DFT results

## SrMg2Sb2O8 (R-3), +2.25% biaxial strain in the (0001) plane, other dimensions held
HSE06 results
calculated energy gap: 3.60 eV

## SiGe2N4 (P21/m)
PET-OMat-S (machine-learned potential) results
enthalpy of formation: -0.45 eV atom⁻¹

## TmMn2Ge2 (I4/mmm), +1.5% biaxial strain in the (110) plane
HSE06 results
density of electronic states g(E) within roughly 0.2 eV on either side of the Fermi level: 0.235 states/eV per atom
DOS spin polarization near E_F: -28.91 %
largest local spin magnetic moment μ_spin: 3.728 Bohr magnetons
experimental value: unstrained TmMn2Ge2 (I4/mmm): ordered moment = 6.63 μB (polycrystal, for Tm, 2 K, neutron powder diffraction)

## NbW5Mo (Fmm2), -2% biaxial strain in the (010) plane
r2SCAN results
cell parameter a: 3.114 angstrom
lattice constant b: 4.573 angstrom
lattice parameter c: 30.93 angstrom
mass per unit volume: 16.70 g cm⁻³
mean NN distance: 2.690 angstrom
minimum first-shell distance around W: 2.677 angstrom